Calculated properties

MACE-MPA-0 (machine-learned potential) gives LuCo4Ni (P-6m2) a lowest optical phonon at the zone centre (negative if imaginary) of 73.16 cm⁻¹.
r²SCAN gives hexagonal CoPd (P6_3/mmc) a magnetic moment of 1.2 μB/atom. Experimentally, CoPd (Fm-3m) has a saturation moment per atom of 1.16 μB (extrapolated to 0 K and infinite field, magnetic induction).
GGA-PBEsol predicts that tetragonal Ba2SrTi3O9 (P4mm) ((001) plane strained biaxially by +1.2%) has a hole mass (harmonic mean over directions) of 1.152 m_e, an energy relative to the unstrained cell of 3.281 meV/atom and a mean in-plane stress, positive in tension of 3.655 GPa.
RPBE gives a two-dimensional (2D) nanosheet of stannic selenide (strained +1% along both in-plane axes) an electron affinity of 4.9 eV.
r²SCAN gives WMn (P4/mmm) a magnetic moment of 0.0 μB/atom.
GGA-PBEsol predicts that rhombohedral HfZr3N4 (R-3m) (-2.25% [0001] uniaxial strain, lateral dimensions fixed) has a mean distance to the nearest neighbour of 2.243 Å, a shortest distance from Hf to its first shell of neighbours of 2.224 Å and a longest distance from Hf to its first shell of neighbours of 2.224 Å.
GGA-PBEsol gives SrZrO3 (Amm2) a formation energy of -3.3 eV/atom. When SrZrO3 (Pnma) is measured, the formation enthalpy is -1767.3 kJ/mol, or -3.6634 eV/atom (298 K).
r²SCAN predicts that monoclinic Y2Sc2AlInP6 (P2/m) has a formation energy of -1.1 eV/atom.
MACE-MPA-0 (machine-learned potential) gives TaNbO5 (P2/m) a formation energy of -2.9 eV/atom.
Stillinger-Weber (force field) gives tetragonal Cd2SeTe (P-4m2) (+3% biaxial (001) strain at constant perpendicular cell length) an energy relative to the unstrained cell of 17.73 meV/atom and a mean in-plane stress, positive in tension of 2.921 GPa.
r²SCAN predicts that Ti3Mo2Cu5 (P3m1) (at 15 GPa) has a volume of 13 Å³/atom.
r2SCAN+rVV10 gives trigonal La2MgIn9 (P-3m1) ((0001) plane strained biaxially by -1.5%) a calculated band gap of 0.0 eV.
GGA-PBEsol gives orthorhombic MgZn3O4 (Amm2) (remark: without LO-TO splitting) a highest zone-center phonon of 545 cm-1.
RPBE+D3 predicts that zinc-blende gallium(III) antimonide (F-43m) has a volume of 30 Å³/atom.
HSE06@PBE gives cubic In3GaP4 (P-43m) ((111) plane strained biaxially by +1.2%) a calculated smallest direct gap of 1.137 eV. Experimentally, In0.75Ga0.25P (P63mc) has a band gap of 1.6 eV (nanostructure, 10 K, photoluminescence assigned to band-to-band emission).
GGA-PBEsol predicts that MgZnO2 (C2/m) (on the lattice of MgMnO2) has a hole mass (harmonic mean over directions) of 1.113 m_e.
GGA-PBEsol gives B2 RuGa a density of states within about 0.2 eV of the Fermi level of 0.921 states/eV per atom and a mean Fermi velocity of 4.713 10⁵ m/s.
LDA+U gives a two-dimensional (2D) nanosheet of ZnH2O2 an electron effective mass of 0.52 m_e.
GGA-PBEsol predicts that tetragonal Sr3HfTi2O9 (P4/mmm) (at p = 7.5 GPa) has a change in volume of -3.759 %.
GGA-PBEsol gives tetragonal BaSrZr2O6 (P4/mmm) a calculated band gap of 3.2 eV.
GGA-PBEsol gives Co2Ni3Si10 (R-3m) (+1.5% uniaxial strain along [0001], other dimensions held) a mean distance to the nearest neighbour of 2.302 Å, a shortest distance from Ni to its first shell of neighbours of 2.312 Å and a longest distance from Ni to its first shell of neighbours of 2.400 Å.
GGA-PBE gives monoclinic Ti2GeSi3 (C2) (+0.75% [100]/[010] shear strain) a density of states within about 0.2 eV of the Fermi level of 0.377 states/eV per atom, an energy relative to the unstrained cell of 0.275 meV/atom and a shear stress of 0.798 GPa.
mBJ gives rutile germanium(IV) oxide (at p = 4.5 GPa) an electron effective mass of 0.30 m_e.
HSE06 predicts that rock-salt SrS (Fm-3m) has a calculated band gap of 3.4 eV. In the lab, it shows a band gap of 4.3 eV (face-centred cubic).
GGA-PBEsol predicts that cubic Ru2Ni (Fm-3m) has a lowest optical phonon at the zone centre (negative if imaginary) of 160.7 cm⁻¹.
HSE06 predicts that tetragonal Sc4AlN5 (I4/mmm) (at p = 2.5 GPa) has a calculated smallest direct gap of 1.083 eV.
optB88-vdW gives rhombohedral CuInNCl (R3m) (remark: doubtful) a density of states within about 0.2 eV of the Fermi level of 0.089 states/eV per atom.
SevenNet-l3i5+D3(BJ) (machine-learned potential) predicts that Pb2CdI6 (P3m1) has a volume of 39 Å³/atom.
revPBE gives B1 common salt (remark: without LO-TO splitting) a highest zone-center phonon of 134 cm-1. As measured, NaCl (Fm-3m) has a highest zone-centre phonon of 164 cm⁻¹ (film, far-infrared transmission).
GGA-PBE gives 14H-carborundum a formation energy of -0.2 eV/atom. Experimentally, SiC (phase not stated) has a formation enthalpy of -67 kJ/mol (298 K).
GW (G0W0 from PBE) predicts that cubic caesium bromide (Fm-3m) (keeping the CsCl lattice) has a calculated smallest direct gap of 6.978 eV. In the lab, unstrained CsBr (CsCl type, Pm-3m) shows a band gap of 7.3 eV (mostly low-temperature values).
PBE+D3(BJ) predicts that monoclinic SnSSe (Cm) (-2% [010] uniaxial strain) has an electron effective mass of 0.34 m_e.